Calculated properties

* KNa2YCl6 (No. 146): DFT (PBEsol) elastic stiffness constant C33 26.51 GPa, elastic stiffness constant C44 8.62 GPa, Poisson's ratio (Hill) 0.337, longitudinal wave velocity of the polycrystalline aggregate 3.528 km/s, aggregate shear-wave velocity V_S 1.749 km/s, Debye characteristic temperature from elastic data 193.6 K
* La3In2Ga (P-3m1): HSE06 hybrid DFT elastic stiffness constant C33 113.9 GPa, elastic stiffness constant C44 25.23 GPa, Poisson's ratio (Hill) 0.274, longitudinal wave velocity of the polycrystalline aggregate 3.666 km/s, aggregate shear-wave velocity V_S 2.044 km/s, Debye characteristic temperature from elastic data 219.1 K
* NaAg6Sn2 (No. 123): DFT (PBEsol) elastic stiffness constant C33 71.91 GPa, elastic stiffness constant C44 19.56 GPa, Poisson's ratio (Hill) 0.383, longitudinal wave velocity of the polycrystalline aggregate 3.115 km/s, aggregate shear-wave velocity V_S 1.355 km/s, Debye characteristic temperature from elastic data 166.6 K
* ZrN (P-62m): DFT (PBEsol) elastic stiffness constant C33 476.8 GPa, elastic stiffness constant C44 103.0 GPa, Poisson's ratio (Hill) 0.337; vs experiment: ZrN (Fm-3m): Poisson's ratio 0.22 (sound velocity)
* He (No. 194), P = 1.5 GPa: r²SCAN+D3(BJ) elastic stiffness constant C33 13.59 GPa, elastic stiffness constant C44 2.99 GPa, Poisson's ratio (Hill) 0.278
* FeSn4 (No. 124): HSE03 elastic stiffness constant C33 144.4 GPa, elastic stiffness constant C44 35.88 GPa, Poisson's ratio (Hill) 0.199, longitudinal wave velocity of the polycrystalline aggregate 4.129 km/s, aggregate shear-wave velocity V_S 2.532 km/s, Debye characteristic temperature from elastic data 295.4 K
* Mg3ZnN2O (No. 123): DFT (PBEsol) elastic stiffness constant C33 320.5 GPa, elastic stiffness constant C44 44.24 GPa, Poisson's ratio (Hill) 0.268, longitudinal wave velocity of the polycrystalline aggregate 7.473 km/s, aggregate shear-wave velocity V_S 4.204 km/s, Debye characteristic temperature from elastic data 624.1 K
* Ba6Re2N6O (No. 148): DFT (PBEsol) elastic stiffness constant C33 83.50 GPa, elastic stiffness constant C44 22.63 GPa, maximum local spin moment 0.028 μB, Poisson's ratio (Hill) 0.292, longitudinal wave velocity of the polycrystalline aggregate 3.854 km/s, aggregate shear-wave velocity V_S 2.090 km/s
* Ni2PtAl3 (No. 156): DFT (PBEsol) elastic stiffness constant C33 334.1 GPa, elastic stiffness constant C44 62.25 GPa, Poisson's ratio (Hill) 0.317, longitudinal wave velocity of the polycrystalline aggregate 5.448 km/s, aggregate shear-wave velocity V_S 2.820 km/s, Debye characteristic temperature from elastic data 396.2 K
* CoNiPt2 (No. 187): DFT (PBEsol) elastic stiffness constant C33 398.6 GPa, elastic stiffness constant C44 72.52 GPa, maximum local spin moment 1.950 μB, Poisson's ratio (Hill) 0.334, longitudinal wave velocity of the polycrystalline aggregate 4.848 km/s, aggregate shear-wave velocity V_S 2.420 km/s
* NbIrGe (No. 111): r2SCAN meta-GGA elastic stiffness constant C33 274.2 GPa, elastic stiffness constant C44 70.75 GPa, Poisson's ratio (Hill) 0.332, longitudinal wave velocity of the polycrystalline aggregate 5.116 km/s, aggregate shear-wave velocity V_S 2.563 km/s, Debye characteristic temperature from elastic data 324.9 K
* Ta2HfSiC4 (No. 156), with the lattice vectors of Ta2TiSiC4: DFT (PBEsol) elastic stiffness constant C33 221.8 GPa, elastic stiffness constant C44 47.18 GPa, Poisson's ratio (Hill) 0.410, longitudinal wave velocity of the polycrystalline aggregate 5.336 km/s, aggregate shear-wave velocity V_S 2.082 km/s, Debye characteristic temperature from elastic data 301.2 K
* Ir8Li3ZnGe4 (No. 139), with the lattice vectors of Co8Li3ZnGe4: DFT (PBEsol) elastic stiffness constant C33 757.7 GPa, elastic stiffness constant C44 162.8 GPa, Poisson's ratio (Hill) 0.323, longitudinal wave velocity of the polycrystalline aggregate 6.202 km/s, aggregate shear-wave velocity V_S 3.174 km/s, Debye characteristic temperature from elastic data 474.8 K
* YScSe (No. 129): DFT (PBEsol) elastic stiffness constant C33 148.4 GPa, elastic stiffness constant C44 55.08 GPa, Poisson's ratio (Hill) 0.248, longitudinal wave velocity of the polycrystalline aggregate 5.099 km/s, aggregate shear-wave velocity V_S 2.953 km/s, Debye characteristic temperature from elastic data 353.3 K
* Hf2CAs (P63/mmc): DFT (PBEsol) elastic stiffness constant C33 314.4 GPa, elastic stiffness constant C44 157.8 GPa, Poisson's ratio (Hill) 0.270, longitudinal wave velocity of the polycrystalline aggregate 5.114 km/s, aggregate shear-wave velocity V_S 2.870 km/s, Debye characteristic temperature from elastic data 381.9 K
* Hf2ZrGe2 (No. 127), with the lattice vectors of Hf2VGe2: DFT (PBEsol) elastic stiffness constant C33 268.8 GPa, elastic stiffness constant C44 131.3 GPa, Poisson's ratio (Hill) 0.265, longitudinal wave velocity of the polycrystalline aggregate 5.543 km/s, aggregate shear-wave velocity V_S 3.137 km/s, Debye characteristic temperature from elastic data 405.2 K
* hcp Kr (P63/mmc), at 1.5 GPa: rVV10 elastic stiffness constant C33 26.97 GPa, elastic stiffness constant C44 5.18 GPa, Poisson's ratio (Hill) 0.318
* La2P (No. 139): DFT (PBEsol) elastic stiffness constant C33 132.1 GPa, elastic stiffness constant C44 28.26 GPa, Poisson's ratio (Hill) 0.271, longitudinal wave velocity of the polycrystalline aggregate 4.202 km/s, aggregate shear-wave velocity V_S 2.357 km/s, Debye characteristic temperature from elastic data 261.4 K
* La2SnN2Se2 (No. 139): DFT (PBEsol) elastic stiffness constant C33 128.7 GPa, elastic stiffness constant C44 39.97 GPa, Poisson's ratio (Hill) 0.255, longitudinal wave velocity of the polycrystalline aggregate 4.904 km/s, aggregate shear-wave velocity V_S 2.811 km/s, Debye characteristic temperature from elastic data 345.8 K
* Ba2SnBi5 (No. 107): DFT (PBEsol) elastic stiffness constant C33 44.05 GPa, elastic stiffness constant C44 23.29 GPa, Poisson's ratio (Hill) 0.293, longitudinal wave velocity of the polycrystalline aggregate 2.573 km/s, aggregate shear-wave velocity V_S 1.392 km/s, Debye characteristic temperature from elastic data 144.7 K
* SnGe3C6 (No. 119): GFN1-xTB (tight binding) elastic stiffness constant C33 336.0 GPa, elastic stiffness constant C44 139.2 GPa, Poisson's ratio (Hill) 0.253, Vickers hardness H_V from an empirical formula 17.30 GPa, longitudinal wave velocity of the polycrystalline aggregate 7.576 km/s, aggregate shear-wave velocity V_S 4.358 km/s
* Pb4GeS2Se3 (No. 166): r2SCAN meta-GGA elastic stiffness constant C33 86.04 GPa, elastic stiffness constant C44 48.68 GPa, Poisson's ratio (Hill) 0.252, longitudinal wave velocity of the polycrystalline aggregate 3.663 km/s, aggregate shear-wave velocity V_S 2.108 km/s, Debye characteristic temperature from elastic data 232.8 K
* Na2SrO2 (No. 164): BLYP elastic stiffness constant C33 90.22 GPa, elastic stiffness constant C44 46.08 GPa, Poisson's ratio (Hill) 0.223, longitudinal wave velocity of the polycrystalline aggregate 5.790 km/s, aggregate shear-wave velocity V_S 3.457 km/s, Debye characteristic temperature from elastic data 450.7 K
* Sc2InSe (No. 194): DFT (PBEsol) elastic stiffness constant C33 127.7 GPa, elastic stiffness constant C44 61.05 GPa, Poisson's ratio (Hill) 0.266, longitudinal wave velocity of the polycrystalline aggregate 4.944 km/s, aggregate shear-wave velocity V_S 2.794 km/s, Debye characteristic temperature from elastic data 331.1 K